Calculated properties

When SrRh5Ge3 [Pnma] (no spin) is calculated with DFT-r2SCAN, the atomic volume is 16 Å³ per atom. We ran DFT-r2SCAN on Cs2S [Fm-3m, no. 225] and found that its atomic volume is 45 Å³ per atom. In experiments on Cs2S (Pnma), the volume is 39.93 Å³/atom (diffraction). We ran r2SCAN+U on Li2V3O5 [P-1] and found that its atomic volume is 9 Å³ per atom. When CuTi2SbO6 [P-1] is calculated with r2SCAN+rVV10, the atomic volume is 12 Å³ per atom. When AgBa [Cmcm, no. 63] is calculated with DFT-r2SCAN, the atomic volume is 36 Å³ per atom. In the lab, AgBa (Pnma) shows a volume of 35.86 Å³/atom (diffraction). We ran DFT-r2SCAN on SrZnSn5 [I4/mmm] and found that its atomic volume is 29 Å³ per atom. When Mo9Ca3P4 [P6_3/mmc, no. 194] is calculated with DFT-r2SCAN, the atomic volume is 19 Å³ per atom. We ran DFT-r2SCAN on AgPt3O [C2/m, no. 12] and found that its atomic volume is 15 Å³ per atom. When V2CuS4 [Cm, no. 8] is calculated with DFT-r2SCAN, the atomic volume is 18 Å³ per atom. When CdTi3C2 [R-3m, no. 166] is calculated with DFT-r2SCAN, the atomic volume is 13 Å³ per atom. When FeNaO2 [R32, no. 155] is calculated with DFT-r2SCAN, the atomic volume is 16 Å³ per atom. Measurements on FeNaO2 (Pna21) find a volume of 13.60 Å³/atom (diffraction). When TiCoYI7 [P-1, no. 2] is calculated with r2SCAN+U+rVV10, the atomic volume is 36 Å³ per atom. When RuGaO3 [C2/m, no. 12] is calculated with DFT-r2SCAN, the atomic volume is 11 Å³ per atom. We ran DFT-r2SCAN on HfInAuO5 [P2_1/c, no. 14] and found that its atomic volume is 14 Å³ per atom. We ran DFT-r2SCAN on Ir3Os7B10 [P-6m2, no. 187] (NM calculation) and found that its atomic volume is 10 Å³ per atom. We ran DFT-r2SCAN on MoDy2O5 [P4/m, no. 83] and found that its atomic volume is 13 Å³ per atom. We ran revTPSS on Ru2B3 [P63/mmc] and found that its atomic volume is 9 Å³ per atom. In the lab, it shows a volume of 9.36 Å³/atom (diffraction). When GaCoSe3 [Pmn2_1, no. 31] (NM calculation) is calculated with r2SCAN+rVV10, the atomic volume is 21 Å³ per atom. We ran DFT-r2SCAN on TiCrSrO6 [I4/mmm, no. 139] and found that its atomic volume is 12 Å³ per atom. When MoMg2O5 [P-1, no. 2] is calculated with DFT-r2SCAN, the atomic volume is 11 Å³ per atom. We ran DFT-r2SCAN on W4YB [Pmmn, no. 59] and found that its atomic volume is 16 Å³ per atom. When Be3ZnP2N6 [P1, no. 1] is calculated with DFT-r2SCAN, the atomic volume is 8 Å³ per atom. We ran r2SCAN+rVV10 on Eu2CsF7 [Fd-3m, no. 227] and found that its atomic volume is 18 Å³ per atom. When Ru4Al3ScSr8O24 [Pm-3m, no. 221] is calculated with DFT-r2SCAN, the atomic volume is 12 Å³ per atom. We ran DFT-r2SCAN on Zr2CuO5 [P2_1, no. 4] and found that its atomic volume is 11 Å³ per atom. When Al2Co20MnB7 [Fm-3m, no. 225] is calculated with DFT-r2SCAN, the atomic volume is 10 Å³ per atom. We ran DFT-r2SCAN on In5CuSr [Cmmm, no. 65] and found that its atomic volume is 26 Å³ per atom. We ran r2SCAN+rVV10 on MoSnO5 [P2_1/c, no. 14] and found that its atomic volume is 12 Å³ per atom. When In2Sr3N4 [C2/m, no. 12] (NM calculation) is calculated with DFT-r2SCAN, the atomic volume is 19 Å³ per atom. When SnIn2Au [R-3m, no. 166] is calculated with DFT-PBEsol, the atomic volume is 25 Å³ per atom. When NiCo5 [P-3m1, no. 164] is calculated with DFT-r2SCAN, the atomic volume is 11 Å³ per atom. We ran r2SCAN+rVV10 on NbCrYO7 [P2/c, no. 13] and found that its atomic volume is 15 Å³ per atom.